Calculated properties

When B20 NiSi (space group P213) is calculated with SCAN+rVV10, the volume is 11.0 Å³/atom. In experiments on NiSi (Pnma), the volume is 12.15 Å³/atom (diffraction). We ran r2SCAN meta-GGA on K2O (space group Pnma) and found that its volume is 19.8 Å³/atom. When K2O (Fm-3m) is measured, the volume is 22.22 Å³/atom (diffraction). When BeHg3Te3S (space group R3m) is calculated with optB88-vdW, the volume is 30.1 Å³/atom. When CsKCd2SPo2 (space group Cm) (+2.4% biaxial strain in the (001) plane) is calculated with HSE06 hybrid DFT, the volume is 39.0 Å³/atom. We ran r2SCAN meta-GGA on TiNbMo6 (space group P4/mmm) and found that its volume is 15.8 Å³/atom. We ran DFT-LDA on MoCuAl4 (space group P4/mmm) and found that its volume is 16.5 Å³/atom. When InAlPSb (space group Pmm2) is calculated with r2SCAN meta-GGA, the volume is 27.3 Å³/atom. When Pd4Au (space group Immm) is calculated with r2SCAN meta-GGA, the volume is 15.4 Å³/atom. When NaCl-type InAs is calculated with r²SCAN+D4, the volume is 22.7 Å³/atom. In experiments on InAs (F-43m), the volume is 27.79 Å³/atom (diffraction). We ran GGA-PBEsol on HfWVN3 (space group Imm2) and found that its volume is 10.5 Å³/atom. We ran r2SCAN meta-GGA on YNiAl (space group P-62m) and found that its volume is 18.0 Å³/atom. When InGa2Al3N6 (space group P3m1) is calculated with HSE06 hybrid DFT, the volume is 11.5 Å³/atom. When W3TiV2C6 (space group P3m1) is calculated with GGA-PBEsol, the volume is 9.7 Å³/atom. We ran SCAN+rVV10 on Ba2Ir2RhAuB4 (space group C222) and found that its volume is 17.3 Å³/atom. When TlHGeF6 (space group P1) is calculated with GGA-PBEsol (remark: doubtful), the volume is 15.7 Å³/atom. We ran r2SCAN meta-GGA on Li4CdN2 (space group R-3m) and found that its volume is 10.9 Å³/atom. When wurtzite GaP ([11-20] axis strained uniaxially by +1.6%) is calculated with GFN1-xTB (tight binding), the volume is 22.7 Å³/atom. In the lab, unstrained GaP (F-43m) shows a volume of 20.24 Å³/atom (diffraction). When SnSi7C8 (space group P-4m2) is calculated with GGA-PBEsol, the volume is 10.9 Å³/atom. When Ca4AsSbO (space group I4mm) is calculated with DFT-LDA, the volume is 22.7 Å³/atom. When CaAg2Se4 (space group I4_1/a) is calculated with PET-OMAD-S (machine-learned potential), the volume is 24.4 Å³/atom. We ran PET-MAD-S 1.6 (machine-learned potential) on anhydrite (CaSO4) (space group Cmcm) and found that its volume is 12.7 Å³/atom. Experiment gives it a volume of 12.73 Å³/atom (diffraction). We ran r²SCAN+SOC on BaRh3Sn2 (space group P6/mmm) and found that its volume is 21.1 Å³/atom. We ran Stillinger-Weber (force field) on Cd2HgSeTe2 (space group Cm) and found that its volume is 31.7 Å³/atom. We ran r2SCAN meta-GGA on Sr3Ca3SnS8 (space group R-3m) ([11-20] axis strained uniaxially by -3%) and found that its volume is 25.9 Å³/atom. When Ni3As2O8 (space group P-1) is calculated with r2SCAN meta-GGA, the volume is 11.7 Å³/atom. In the lab, Ni3As2O8 (Cmce) shows a volume of 10.51 Å³/atom (diffraction). We ran EAM (force field) on AuAg5 (space group P4/mmm) and found that its volume is 17.0 Å³/atom. We ran r2SCAN meta-GGA on Mg2Sc6NO (space group Fm-3m) and found that its volume is 18.2 Å³/atom. When HgSnBiAs (space group I2_12_12_1) is calculated with GGA-PBEsol, the volume is 32.5 Å³/atom. We ran rev-vdW-DF2 on NiCuSb2 (space group P-3m1) (ε_biax = -1% in the (11-20) plane) and found that its volume is 19.0 Å³/atom. Measurements on unstrained NiCuSb2 (P-3m1) find a volume of 18.26 Å³/atom (diffraction). When SrLaCu (space group Cmcm) is calculated with HSE06 hybrid DFT, the volume is 35.8 Å³/atom. When TiAuZn2 (space group P4/mmm) is calculated with SevenNet-0 (machine-learned potential), the volume is 15.9 Å³/atom. When Cd2SnS2Te (space group P3m1) is calculated with HSE06 hybrid DFT, the volume is 31.6 Å³/atom.